DFT results

| compound | space group | system | measured | method | mean atomic volume [Å^3/atom] |
|---|---|---|---|---|---|
| Cu2ZnO4 | #88 | +1.2% (001) biaxial strain | - | PET-MAD-S 1.6 (machine-learned potential) | 9.8 |
| Y4AlSiNO8 | #14 | - | volume 13.43 Å³/atom (300 K, diffraction) | HSE06 | 13.4 |
| C9H5N | P-1 | at 1.5 GPa | C9H5N (P-1) at ambient pressure: volume 11.57 Å³/atom (173 K, diffraction) | rVV10 | 9.8 |
| NbCu3 | #225 | - | - | LAK | 13.9 |